DFT-HSE06 run on ordered In₀.₅Ga₀.₅P (P3m1), (0001) in-plane biaxial strain of +1.5% finished: computed smallest direct gap = 1.308 eV; vs experiment: unstrained In0.5Ga0.5P (alloy, F-43m): band gap = 1.9 eV (298 K, direct, random alloy (disordered Ga/In))
DFT-r2SCAN run on Ir3Ni3Cd2 (Pmmm) finished: density = 14.39 g/cm³, mean distance to the nearest neighbour = 2.672 Å, lattice constant a = 3.720 Å, lattice constant b = 3.856 Å, lattice constant c = 7.865 Å, mean distance from the Ir site to its 12 nearest neighbours = 2.718 Å
N12 run on bismuth monosulfide (BiS) (C2/m) finished: density of states within about 0.2 eV of the Fermi level = 0.176 states/eV per atom, mean Fermi velocity = 4.416 10⁵ m/s
DFT-PBEsol run on stannite copper cadmium tin sulfide finished: density = 4.865 g/cm³, mean distance to the nearest neighbour = 2.335 Å, lattice constant a = 5.537 Å, lattice constant c = 10.83 Å, mean distance from the Cd site to its 4 nearest neighbours = 2.528 Å; vs experiment: density = 4.766 g/cm³ (tetragonal, X-ray density), a = 5.586 Å (298 K)
DFT-PBEsol run on GeNi₅Pb (P4/mmm), same cell size and shape as Pt₅PbGe finished: density of states within about 0.2 eV of the Fermi level = 0.477 states/eV per atom, shear modulus (Hill average) = 21.71 GPa, Young's modulus (Hill average) = 53.14 GPa, elastic constant C11 = 68.32 GPa, elastic constant C12 = 26.46 GPa, elastic constant C13 = 12.97 GPa
DFT-PBEsol run on Al₃Cu₃NbNi₃Ti₂ (Imm2), P = 20 GPa finished: volume = 11.8 Å³/atom
TASK run on SiAsS3 (C2/m) finished: mean electron mass = 0.74 m_e
DFT-HSE06 run on SnSi7C2 (Cm), -1.6% biaxial strain in the (001) plane (remark: doubtful) finished: computed smallest direct gap = 0.759 eV
DFT-r2SCAN run on MgZn3S4 (R3m) finished: computed band gap = 2.85 eV; vs experiment: Zn0.75Mg0.25S (alloy, P63mc): band gap = 3.95 eV (film, 300 K, optical transmission)
SCAN+rVV10 run on AlBiO₆Zn₂ (R3) finished: energy of formation = -1.80 eV/atom
DFT-PBEsol run on AlLaNi₄ (Cmmm) finished: density of states within about 0.2 eV of the Fermi level = 0.456 states/eV per atom
SCAN+rVV10 run on Ba2Cr4As4N (Pmmm), spins alternating (100) planes (remark: doubtful: it includes the strain energy of another functional's geometry) finished: energy relative to the ferromagnetic start = -168.7 meV per Cr atom
vdW-DF-cx run on AlBiTe (Pnma) (remark: doubtful: it includes the strain energy of another functional's geometry) finished: energy of formation = -0.25 eV/atom
DFT-PBEsol run on Al₂Ge₂InPtSr₃ (Amm2) finished: density of states within about 0.2 eV of the Fermi level = 0.405 states/eV per atom
SevenNet-l3i5 (machine-learned potential) run on CPV₃ (Cmcm) finished: volume = 11.4 Å³/atom
PET-OMat-S (machine-learned potential) run on SnHg2STe2 (P-3m1) finished: shear modulus (Hill average) = 9.13 GPa, Young's modulus (Hill average) = 25.68 GPa, elastic constant C11 = 62.38 GPa, elastic constant C12 = 39.50 GPa, elastic constant C13 = 38.68 GPa, elastic constant C33 = 56.86 GPa
DFT-r2SCAN run on As₂Cs₂Pt (Cmcm) finished: mean electron mass = 0.69 m_e
DFT-r2SCAN run on Pd₂Si₃ (P-4c2) finished: density of states within about 0.4 eV of the Fermi level = 0.370 states/eV per atom
DFT (LDA) run on PtTaF6 (Fm-3m) finished: energy of formation = -2.30 eV/atom
LDA (VWN) run on Ni₇Ta (P-6m2) finished: density of states within about 0.2 eV of the Fermi level = 1.361 states/eV per atom
B1WC run on As2S2Se (R3m), on the lattice of Sb2S2Se finished: computed band gap = 0.86 eV; vs experiment: unstrained As2S2Se (amorphous): optical gap = 1.79 eV (298 K, glass; edge at 15% transmission, 0.178 cm thick (absorption about 8 cm-1), optical transmission)
MS-B86bl run on Mo₃V₅ (P4/mmm) finished: density of states within about 0.2 eV of the Fermi level = 1.065 states/eV per atom
PET-OMAD-S (machine-learned potential) run on Ga₅In₂ (R-3m) finished: volume = 20.8 Å³/atom
DFT (LDA) run on CoPd₂ (Cmcm), up-down-up-down spin configuration finished: density of states within about 0.4 eV of the Fermi level = 1.808 states/eV per atom, largest spin moment on one atom = 1.607 μB, energy relative to the parallel start = 242.5 meV per Co atom
HSE06+D3 run on Al₄BrClI₂Te₄ (P1) finished: volume = 37.1 Å³/atom
PET-OMat-S (machine-learned potential) run on Cs₂RbS₂Se₂Ta (P2) finished: energy of formation = -1.22 eV/atom
DFT-PBEsol run on TaTiRh2 (P4/mmm) finished: density of states within about 0.2 eV of the Fermi level = 1.091 states/eV per atom, mean Fermi velocity = 4.154 10⁵ m/s
DFT-r2SCAN run on La4Y2Ge3Se3 (Cm) finished: volume = 28.5 Å³/atom
DFT-HSE06 run on PbSeSnTe (P6₃mc) finished: computed band gap = 0.86 eV
DFT-r2SCAN run on Nb2Ni2Zn3 (C2/m), +1% uniaxial strain along [010] finished: volume = 14.0 Å³/atom
DFT-HSE06 run on CuNbO₃ (P2₁/c), +2% equibiaxial strain in (001), other strain components zero finished: onset of strong absorption (10 per μm) = 2.325 eV, reflectance at 589 nm = 28.25 %, refractive index at 589 nm = 3.268, extinction coefficient at 589 nm = 0.058, refractive index at 193 nm = 2.521, extinction coefficient at 193 nm = 1.279
PET-OMat-S (machine-learned potential) run on Ca₂CoZn₂ (Immm) finished: energy of formation = -0.10 eV/atom